Calculated properties

1. hexagonal intermetallic TiAu$_2$Al (P6$_3$/mmc, #194): r2SCAN+SOC density of electronic states g(E) within roughly 0.2 eV on either side of the Fermi level 0.641 states/eV per atom
2. trigonal hafnium zirconium platinum nitride (HfZr$_3$Pt$_2$N$_2$) (P3m1, #156): optB88-vdW density of electronic states g(E) within roughly 0.2 eV on either side of the Fermi level 0.753 states/eV per atom
3. AlB2-type hafnium diboride (P6/mmm, #191), +1.5% uniaxial strain along [11-20]: TPSS density of electronic states g(E) within roughly 0.2 eV on either side of the Fermi level 0.096 states/eV per atom, E$_{strained}$ − E$_{unstrained}$ 3.843 meV per atom, uniaxial stress (+ tensile, − compressive) 8.381 GPa
4. orthorhombic intermetallic AuCu$_5$Sn$_2$ (Amm2, #38): HSE06 (remark: doubtful) density of electronic states g(E) within roughly 0.2 eV on either side of the Fermi level 0.213 states/eV per atom
5. tetragonal barium platinum zinc silicide (BaPtZn$_2$Si) (I4mm, #107): r²SCAN density of electronic states g(E) within roughly 0.2 eV on either side of the Fermi level 0.382 states/eV per atom, Drude plasma energy ħω_p averaged over directions 4.505 eV, in-plane Drude plasma frequency 4.119 eV, Drude plasma frequency for light polarized along c 5.192 eV, direction-averaged resistivity scaling figure of merit (ρ$_{0λ}$) 17.68 10⁻¹⁶ Ω m², basal-plane resistivity scaling figure of merit (ρ$_{0λ}$) 18.13 10⁻¹⁶ Ω m²
6. tetragonal intermetallic Mg$_6$LaZr (P4/mmm, #123): LDA density of electronic states g(E) within roughly 0.2 eV on either side of the Fermi level 0.585 states/eV per atom
7. tetragonal intermetallic Y$_2$ScCu (P4mm, #99): PBEsol density of electronic states g(E) within roughly 0.2 eV on either side of the Fermi level 1.354 states/eV per atom, mean Fermi speed 2.380 10⁵ m/s, Voigt–Reuss–Hill shear modulus 26.39 GPa, Young's modulus (Voigt–Reuss–Hill average) 68.40 GPa, C11 90.93 GPa, C12 38.33 GPa
8. In4NAs3 (R3m), -0.8% biaxial strain in the (0001) plane: PBEsol density of electronic states g(E) within roughly 0.2 eV on either side of the Fermi level 0.109 states/eV per atom, E$_{strained}$ − E$_{unstrained}$ 1.126 meV per atom, mean in-plane stress (negative in compression) -0.917 GPa
9. tetragonal intermetallic Hf$_2$NbAl (P4/mmm, #123), on the lattice of Hf2ZrAl: rev-vdW-DF2 density of electronic states g(E) within roughly 0.2 eV on either side of the Fermi level 1.013 states/eV per atom, mean Fermi speed 3.118 10⁵ m/s
10. hexagonal yttrium silver zinc silicide (Y$_3$AgZn$_3$Si$_2$) (P$\bar{6}$2m, #189): HSE06 density of electronic states g(E) within roughly 0.2 eV on either side of the Fermi level 0.198 states/eV per atom
11. TiSTe (P3m1): rVV10 density of electronic states g(E) within roughly 0.2 eV on either side of the Fermi level 0.602 states/eV per atom
12. tetragonal intermetallic Mg$_2$TiCu (I4/mmm, #139): BLYP density of electronic states g(E) within roughly 0.2 eV on either side of the Fermi level 0.673 states/eV per atom
13. trigonal intermetallic Sc$_2$HfRh$_2$ (P$\bar{3}$m1, #164): PBEsol+SOC density of electronic states g(E) within roughly 0.2 eV on either side of the Fermi level 0.692 states/eV per atom
14. tetragonal intermetallic Rh$_5$Cu (P4/mmm, #123): MS-PBEl density of electronic states g(E) within roughly 0.2 eV on either side of the Fermi level 1.248 states/eV per atom
15. rhombohedral intermetallic V$_3$Mo$_3$Pd$_2$ (R32, #155): LDA density of electronic states g(E) within roughly 0.2 eV on either side of the Fermi level 1.411 states/eV per atom
16. rhombohedral intermetallic Ba$_2$PdCuAl$_6$ (R$\bar{3}$m, #166): LDA density of electronic states g(E) within roughly 0.2 eV on either side of the Fermi level 0.300 states/eV per atom
17. trigonal intermetallic Pd$_2$Mg$_3$ (P$\bar{3}$m1, #164): HSE06 density of electronic states g(E) within roughly 0.2 eV on either side of the Fermi level 0.321 states/eV per atom
18. YScPt (P4/nmm): rSCAN density of electronic states g(E) within roughly 0.2 eV on either side of the Fermi level 1.661 states/eV per atom
19. Ti3MoN2 (Imm2): PBEsol (remark: doubtful: the average over energy may be far from the value at the Fermi level itself, and can even change the other way) density of electronic states g(E) within roughly 0.2 eV on either side of the Fermi level 0.698 states/eV per atom
20. cubic intermetallic VMn$_2$Al (Fm$\bar{3}$m, #225): SCAN+rVV10 (remark: doubtful) density of electronic states g(E) within roughly 0.2 eV on either side of the Fermi level 0.400 states/eV per atom, mean Fermi speed 4.517 10⁵ m/s, spin polarization near the Fermi level 12.39 %, highest spin moment of any atom 3.256 μ_B; vs experiment: ordered moment 1.5 μB (for Mn, give or take 0.3, by neutron diffraction)
21. TaVMo2 (Cmmm): optB88-vdW density of electronic states g(E) within roughly 0.2 eV on either side of the Fermi level 0.763 states/eV per atom, mean Fermi speed 5.446 10⁵ m/s
22. BaMoN2 (P4/nmm), on the lattice of BaSnN2: MS-B86bl density of electronic states g(E) within roughly 0.2 eV on either side of the Fermi level 0.979 states/eV per atom
23. tetragonal niobium nickel germanide (NbNiGe) (P4/nmm, #129): LDA density of electronic states g(E) within roughly 0.2 eV on either side of the Fermi level 0.843 states/eV per atom
24. trigonal W$_2$TiSiC$_4$ (P3m1, #156): r2SCAN+rVV10 density of electronic states g(E) within roughly 0.2 eV on either side of the Fermi level 0.464 states/eV per atom
25. cubic tungsten germanide (WGe) (P2$_1$3, #198): LDA density of electronic states g(E) within roughly 0.2 eV on either side of the Fermi level 0.623 states/eV per atom
26. hexagonal intermetallic HfNi$_6$Al (P$\bar{6}$m2, #187): HSE12 density of electronic states g(E) within roughly 0.2 eV on either side of the Fermi level 0.178 states/eV per atom
27. LaZnPb (P63mc): optPBE-vdW density of electronic states g(E) within roughly 0.2 eV on either side of the Fermi level 0.746 states/eV per atom
28. trigonal SnSiC (P$\bar{3}$m1, #164): PBEsol density of electronic states g(E) within roughly 0.2 eV on either side of the Fermi level 0.135 states/eV per atom
29. B1 zirconium carbide: PBEsol density of electronic states g(E) within roughly 0.2 eV on either side of the Fermi level 0.152 states/eV per atom, mean Fermi speed 5.632 10⁵ m/s, Drude plasma energy ħω_p averaged over directions 3.211 eV, direction-averaged resistivity scaling figure of merit (ρ$_{0λ}$) 30.50 10⁻¹⁶ Ω m²
30. monoclinic iridium silver telluride (IrAgTe$_4$) (P2/m, #10), at 1 GPa: BLYP density of electronic states g(E) within roughly 0.2 eV on either side of the Fermi level 0.353 states/eV per atom
31. Zr2GaBi3 (P-4m2): AM05 density of electronic states g(E) within roughly 0.2 eV on either side of the Fermi level 0.460 states/eV per atom
32. tetragonal intermetallic Zr$_6$IrPd (I4/mmm, #139): HSE12s density of electronic states g(E) within roughly 0.2 eV on either side of the Fermi level 0.780 states/eV per atom